compound	symmetry	system	functional	result	measured
orthorhombic Rb$_2$O$_2$	Immm, orthorhombic	-	HSE06	formation energy per atom -0.96 eV atom⁻¹	formation enthalpy = -472 kJ/mol (298 K)
orthorhombic InBF$_4$(001)	Pnma, orthorhombic	-	r²SCAN+rVV10	ionization energy 6.87 eV	-
monoclinic CuRh$_2$O$_3$(OH)	P2$_1$/m, monoclinic	-	r²SCAN+D4	net magnetic moment μ 0.00 μB/atom	-
tetragonal Ti$_4$Tc$_4$Si$_7$(001)	I4/mmm, tetragonal	-	r2SCAN	E$_{surf}$ 2.10 J m-2	-
monoclinic Co$_2$GeSi	P2$_1$, monoclinic	-	r2SCAN	cell volume per atom 11.2 Å3/atom	-
As4S3	R3m	-	HSE06	theoretical smallest direct gap 3.07 eV	-
alpha-ZrW$_2$O$_8$	-	-	r²SCAN+rVV10	net magnetic moment μ 0.00 μB/atom	-
rhombohedral RbCu$_2$Al$_3$O$_6$	R$\bar{3}$m, rhombohedral	-	r2SCAN	cell volume per atom 10.7 Å3/atom	-
monoclinic Ti$_{12}$GeW$_2$O$_{32}$(001)	C2, monoclinic	-	r²SCAN+rVV10	VBM depth below vacuum (semi-local functional) 8.91 eV; electron affinity (semilocal DFT) 7.49 eV	-
tetragonal NiCoN(101)	P4/mmm, tetragonal	-	r2SCAN	E$_{vac}$ − E$_F$ 5.28 eV	-
trigonal CuTe	P$\bar{3}$m1, trigonal	-	r²SCAN+rVV10	cell volume per atom 23.5 Å3/atom	CuTe (Pmmn): volume = 22.45 Å³/atom (diffraction)
CuAsF6	C2/m	(11-2) surface	r2SCAN	E$_{surf}$ 0.08 J m-2	-
Cs₂NaYH₃F₃	R3m	-	r2SCAN	theoretical density 3.82 g/cm^3; E$_{hull}$ (compound itself excluded from the hull) 37 meV/atom; atomization energy per atom 3.61 eV atom⁻¹	-
rhombohedral GdRh$_3$	R$\bar{3}$m, rhombohedral	-	r2SCAN	shear modulus μ 55 GPa; modulus of elasticity 149 GPa	-
rhombohedral MgHf(BO$_3$)$_2$(01$\bar{1}$2)	R$\bar{3}$, rhombohedral	-	r2SCAN	E$_{surf}$ 0.95 J m-2	-
cubic KZnF$_3$	-	-	PBEsol	cell volume per atom 13.3 Å3/atom	volume = 13.29 Å³/atom (diffraction)